Calculations on PdNiSi2 [P21/m] with MACE-MPA-0 (machine-learned potential) yield a volume of 13.4 Å^3/atom.
With r²SCAN, we obtain for Cd7Sn [P4/mmm] a volume of 22.5 Å^3/atom.
With rev-vdW-DF2, we obtain for ordered Sn0.5Ge0.5Sb2Te4 [R-3m] (at 1.5 gigapascals) a volume of 30.7 Å^3/atom.
With PBE, we obtain for cubic Laves phase LuAl2 [Fd-3m] a volume of 19.5 Å^3/atom.
Calculations on Hf2TiN2O [I4/mmm] with SevenNet-0 (machine-learned potential) yield a volume of 11.2 Å^3/atom.
Calculations on RuAl3 [P4/mmm] with PBEsol yield a volume of 14.1 Å^3/atom.
Calculations on NaAgCl2 [P4/mmm] with PBEsol yield a volume of 20.8 Å^3/atom.
Calculations on GaSb with LDA yield a volume of 28.2 Å^3/atom.
With MACE-MPA-0 (machine-learned potential), we obtain for Ir2Co5Ni [C2/m] a volume of 12.1 Å^3/atom.
Calculations on FeMnB2 [Amm2] with SevenNet-0 (machine-learned potential) yield a volume of 8.2 Å^3/atom.
Calculations on InGaO3 [R-3] (biaxially strained by +3.6% in the (0001) plane) with PBE yield a volume of 12.1 Å^3/atom. In the lab, unstrained InGaO3 (P63/mmc) shows a volume of 11.42 Å³/atom (diffraction).
With PBEsol, we obtain for TaVO4 [P21/c] a volume of 10.9 Å^3/atom.
Calculations on KLaSn2O6 [P4/mmm] (started as P4/mmm) with PBEsol+D3 yield a volume of 13.6 Å^3/atom.
Calculations on HfZrTi2O8 [Pm] with PBE yield a volume of 19.0 Å^3/atom.
With PBEsol, we obtain for ordered Sc0.4In0.4Ga0.2N [R3m] (uniaxial strain ε = +2% along [0001]) a volume of 11.5 Å^3/atom.
With LDA, we obtain for CoAg [P3m1] (ferromagnetic) a volume of 13.4 Å^3/atom.